Calculated properties

Crystal; Space group; measured; Theory; Remark; Bulk modulus [GPa]
Hf₂CuIn; P4/mmm, No. 123; -; GGA-PBEsol; -; 122
Na₄GaI₅; C2/m, No. 12; -; GGA-PBEsol; -; 18
Cu₂HgGeS₂Te₂; Fmm2, No. 42; -; GGA-PBEsol; -; 63
Ca₂PtBi₃; R32, No. 155; -; r²SCAN; doubtful: this method may have relaxed the cell to another structure than the given one; 27
CaAu2GaAl; I-4m2; -; GGA-PBEsol; -; 85
ZrIr₂Zn; P4/mmm, No. 123; -; HSE; -; 221
RbScGeBr₃Cl₃; P1, No. 1; -; GGA-PBEsol; -; 14
Nb8CuAg3; I4mm; -; PET-OMAD-S (machine-learned potential); -; 152
BeHg₂Zn₂Te₅; R3m, No. 160; -; GGA-PBEsol; -; 47
W₃Ni₂; C2/m, No. 12; -; r²SCAN; -; 286
Li2GaAlO4; I-4; -; MACE-MPA-0 (machine-learned potential); -; 88
LaSc2AlN4; R3m; -; GGA-PBEsol; -; 183
α-MgSO₄; -; bulk modulus = 64.11 GPa (neutron powder diffraction to 6.4 GPa at room temperature); GGA-PBEsol; -; 71
Cd₃Hg₂S₃Se₂; R3m, No. 160; -; Stillinger-Weber (force field); -; 58
YTlTeS; C2/m, No. 12; -; PET-OMAD-S (machine-learned potential); -; 39
CsVS₂; C2/c, No. 15; -; PET-OMat-S (machine-learned potential); -; 15
Na₄ZnSb₂; R3̄m, No. 166; -; GGA-PBEsol; -; 18
Zr₃TaC; Pm3̄m, No. 221; -; SevenNet-l3i5 (machine-learned potential); -; 140
Ca4LaY3Zn4; Cm; -; SevenNet-0 (machine-learned potential); -; 37
Ga₃AlAsSb₃; P3m1, No. 156; -; GGA-PBEsol; -; 55
WAu₅; Cmmm, No. 65; -; GGA-PBEsol; -; 196
MgNiCuSn; F4̄3m, No. 216; -; GGA-PBEsol; -; 112
PtZnGa; P6̄2m, No. 189; -; PET-OMat-S (machine-learned potential); -; 119
Cs₂ZnGeTe₄; I4̄2m, No. 121; -; PET-OMat-S (machine-learned potential); -; 15